Simulation summary

With PBE, we obtain for cubic SrTiO3 (at 7.5 GPa) a mean electron mass of 0.55 m_e. In the lab, SrTiO3 (Pm-3m) shows an electron mass of 1.5 mₑ (a cyclotron mass, at a low temperature, by quantum oscillations, on electron-doped single crystals).